| Formula | Space group | measured | Method | Remark | Result |
|---|---|---|---|---|---|
| hexagonal CoFO3P | #186 | - | r2SCAN+U+rVV10 | - | maximum atomic magnetic moment μ_max 2.65 Bohr magnetons; net magnetization 0.00 T; energy of the lowest non-ferromagnetic order relative to the ferromagnetic state -3 meV per magnetic atom |
| tetragonal Eu2F3H | #129 | - | r²SCAN | the magnetic order is undecided | maximum atomic magnetic moment μ_max 6.74 Bohr magnetons; net magnetization 1.70 T; absolute spin polarisation at the Fermi level 100 %; energy of the lowest non-ferromagnetic order relative to the ferromagnetic state 0.0 meV per magnetic atom |
| MnI2 | P-3m1 | ordered moment = 4.6 μB (trigonal, for Mn, 1.3 K) | r2SCAN+rVV10 | - | maximum atomic magnetic moment μ_max 4.54 Bohr magnetons; net magnetization 0.00 T; energy of the lowest non-ferromagnetic order relative to the ferromagnetic state -4 meV per magnetic atom |
| CsRbFe4O8 | R3 | - | r²SCAN | - | maximum atomic magnetic moment μ_max 3.71 Bohr magnetons; net magnetization 0.10 T; absolute spin polarisation at the Fermi level 100 %; energy of the lowest non-ferromagnetic order relative to the ferromagnetic state -247 meV per magnetic atom |
| tetragonal Al4CeRhSi2 | #123 | ordered moment = 1.14 μB (tetragonal KCu4S3 type, for Ce, 3.2 K, neutron powder diffraction) | r²SCAN | the magnetic order is undecided | maximum atomic magnetic moment μ_max 0.92 Bohr magnetons; net magnetization 0.00 T; absolute spin polarisation at the Fermi level 0.0 %; energy of the lowest non-ferromagnetic order relative to the ferromagnetic state -2 meV per magnetic atom |
| rhombohedral AgCuF6Zn | #148 | - | r²SCAN | - | maximum atomic magnetic moment μ_max 1.16 Bohr magnetons; net magnetization 0.00 T; energy of the lowest non-ferromagnetic order relative to the ferromagnetic state -18 meV per magnetic atom |
| Y2NiGe2 | C2/m | - | r²SCAN | the magnetic order is undecided | maximum atomic magnetic moment μ_max 0.17 Bohr magnetons; net magnetization 0.07 T; absolute spin polarisation at the Fermi level 44 % |
| cubic CoMnRhSb | #216 | CoMnRhSb (alloy, F-43m): saturation moment per atom = 1.375 μB (5 K, SQUID magnetometry) | r²SCAN | - | maximum atomic magnetic moment μ_max 3.88 Bohr magnetons; net magnetization 1.19 T; absolute spin polarisation at the Fermi level 100 %; energy of the lowest non-ferromagnetic order relative to the ferromagnetic state 127 meV per magnetic atom |
| monoclinic CuSc2Si2 | #12 | - | r²SCAN | - | maximum atomic magnetic moment μ_max 0.14 Bohr magnetons; net magnetization 0.06 T; absolute spin polarisation at the Fermi level 36 %; energy of the lowest non-ferromagnetic order relative to the ferromagnetic state 4 meV per magnetic atom |
| trigonal NbTaTe6Zr | #149 | - | r2SCAN+D4 | - | maximum atomic magnetic moment μ_max 0.57 Bohr magnetons; net magnetization 0.00 T; absolute spin polarisation at the Fermi level 0.0 %; energy of the lowest non-ferromagnetic order relative to the ferromagnetic state -6 meV per magnetic atom |
| monoclinic Li3O10Si2V2 | #8 | - | r2SCAN+U | the magnetic order is undecided | maximum atomic magnetic moment μ_max 0.71 Bohr magnetons; net magnetization 0.00 T; energy of the lowest non-ferromagnetic order relative to the ferromagnetic state -1 meV per magnetic atom |
| CeGa6 | P4/nbm | - | PBE | - | maximum atomic magnetic moment μ_max 0.72 Bohr magnetons; net magnetization 0.00 T; absolute spin polarisation at the Fermi level 0.0 %; energy of the lowest non-ferromagnetic order relative to the ferromagnetic state -3 meV per magnetic atom |
| tetragonal AgMgO2 | #131 | - | r²SCAN | - | maximum atomic magnetic moment μ_max 0.36 Bohr magnetons; net magnetization 0.00 T; energy of the lowest non-ferromagnetic order relative to the ferromagnetic state -45 meV per magnetic atom |
| Sc3Zr6In | P21/m | - | r²SCAN | - | maximum atomic magnetic moment μ_max 0.43 Bohr magnetons; net magnetization 0.00 T; absolute spin polarisation at the Fermi level 0.0 %; energy of the lowest non-ferromagnetic order relative to the ferromagnetic state -1 meV per magnetic atom |
| MnGeTe3 | Cc | - | r2SCAN+rVV10 | - | maximum atomic magnetic moment μ_max 4.25 Bohr magnetons; net magnetization 0.00 T; energy of the lowest non-ferromagnetic order relative to the ferromagnetic state -50 meV per magnetic atom |
| monoclinic CoCrMnO4 | #15 | - | r2SCAN+U | - | maximum atomic magnetic moment μ_max 3.34 Bohr magnetons; net magnetization 0.63 T; energy of the lowest non-ferromagnetic order relative to the ferromagnetic state -50 meV per magnetic atom |
| MnTi2Br6 | C2/m | - | r2SCAN+U+rVV10 | - | maximum atomic magnetic moment μ_max 4.55 Bohr magnetons; net magnetization 0.00 T |
| hexagonal Co5Y | #191 | ordered moment = 1.48 μB (for Co, 290 K, neutron powder diffraction), saturation magnetisation = 1.094 T (CaCu5 type) | r²SCAN | - | maximum atomic magnetic moment μ_max 1.86 Bohr magnetons; net magnetization 1.12 T; absolute spin polarisation at the Fermi level 79 %; energy of the lowest non-ferromagnetic order relative to the ferromagnetic state 72 meV per magnetic atom |
| trigonal As2Ba3O12Tc3 | #157 | - | r²SCAN | - | maximum atomic magnetic moment μ_max 1.51 Bohr magnetons; net magnetization 0.00 T; energy of the lowest non-ferromagnetic order relative to the ferromagnetic state -227 meV per magnetic atom |
| VIBr2 | Cmcm | - | r2SCAN+rVV10 | - | maximum atomic magnetic moment μ_max 1.84 Bohr magnetons |
| orthorhombic CoIKO6 | #20 | - | r2SCAN+U | the magnetic order is undecided | maximum atomic magnetic moment μ_max 0.93 Bohr magnetons; net magnetization 0.09 T; energy of the lowest non-ferromagnetic order relative to the ferromagnetic state 0.0 meV per magnetic atom |
| tetragonal Al4CePtSi2 | #123 | - | r²SCAN | - | maximum atomic magnetic moment μ_max 0.99 Bohr magnetons; absolute spin polarisation at the Fermi level 33 % |
| monoclinic CrI4La2O2 | #12 | - | r2SCAN+U | the magnetic order is undecided | maximum atomic magnetic moment μ_max 3.78 Bohr magnetons; net magnetization 0.17 T; energy of the lowest non-ferromagnetic order relative to the ferromagnetic state 0.0 meV per magnetic atom |
| Bi2Mn2Se5 | P-3m1 | - | r2SCAN+rVV10 | - | maximum atomic magnetic moment μ_max 4.41 Bohr magnetons; net magnetization 0.00 T; energy of the lowest non-ferromagnetic order relative to the ferromagnetic state -27 meV per magnetic atom |
| monoclinic BEu2IN2 | #12 | - | r²SCAN | - | maximum atomic magnetic moment μ_max 6.68 Bohr magnetons; net magnetization 1.15 T; energy of the lowest non-ferromagnetic order relative to the ferromagnetic state 4 meV per magnetic atom |
| TcAl | P4/mmm | - | r²SCAN | - | maximum atomic magnetic moment μ_max 1.10 Bohr magnetons; net magnetization 0.00 T; absolute spin polarisation at the Fermi level 0.0 %; energy of the lowest non-ferromagnetic order relative to the ferromagnetic state -14.4 meV per magnetic atom |
| trigonal Cr2O6U | #162 | - | r2SCAN+U | - | maximum atomic magnetic moment μ_max 2.36 Bohr magnetons; net magnetization 0.00 T; energy of the lowest non-ferromagnetic order relative to the ferromagnetic state -39 meV per magnetic atom |
| monoclinic Ni2P2U3 | #12 | - | r²SCAN | - | maximum atomic magnetic moment μ_max 2.28 Bohr magnetons; net magnetization 0.61 T; absolute spin polarisation at the Fermi level 61 %; energy of the lowest non-ferromagnetic order relative to the ferromagnetic state 8 meV per magnetic atom |
| hocartite (Ag2FeS4Sn) | - | - | HSE06 | - | maximum atomic magnetic moment μ_max 3.47 Bohr magnetons; net magnetization 0.00 T |
| rhombohedral Co3Mg2Si | #166 | - | r²SCAN | the magnetic order is undecided | maximum atomic magnetic moment μ_max 1.57 Bohr magnetons; net magnetization 0.00 T; absolute spin polarisation at the Fermi level 0.0 %; energy of the lowest non-ferromagnetic order relative to the ferromagnetic state -1 meV per magnetic atom |
| tetragonal Ga2Mn6Pt7 | #107 | - | r²SCAN | - | maximum atomic magnetic moment μ_max 4.07 Bohr magnetons; net magnetization 0.00 T; absolute spin polarisation at the Fermi level 0.0 %; energy of the lowest non-ferromagnetic order relative to the ferromagnetic state -138 meV per magnetic atom |
| Sc2VTe4 | Cm | - | r2SCAN+rVV10 | - | maximum atomic magnetic moment μ_max 2.46 Bohr magnetons; net magnetization 0.00 T; energy of the lowest non-ferromagnetic order relative to the ferromagnetic state -25 meV per magnetic atom |